First-principles data

compound  symmetry  experimental value  method  G [GPa]  Young's modulus [GPa]
Ho3CO2  C2/c  -  DFT (r2SCAN)  113  275
ThGa2  P6/mmm  -  DFT (r2SCAN)  68  166
intermetallic Y4RhAg  F-43m  -  r²SCAN+rVV10  26  68
alpha-tin monosulfide  Pnma  shear modulus 23.11 GPa (polycrystal, 97% dense, ultrasonic speeds), Young's modulus 39.6 GPa (ultrasonic pulse echo)  r²SCAN+rVV10  22  54
orthorhombic ZnGeN2  Pna21  -  r²SCAN+rVV10  103  262
dysprosium platinum arsenide DyPtAs  P6_3/mmc  -  DFT (r2SCAN)  50  133
copper mercury gallium selenide CuHg2GaSe4  I-4  -  DFT (r2SCAN)  21  56
NaLa2Se3  P-3m1  -  r²SCAN+rVV10  27  68
Hf2CN  R-3m  -  DFT (PBEsol)  198  476
laitakarite (Bi4Se3)  R-3m  -  r²SCAN+D4  19  47
intermetallic ZrCoGa5  P4/mmm  -  r²SCAN+rVV10  67  170
BaSiF6  R-3m  -  DFT (r2SCAN)  29  75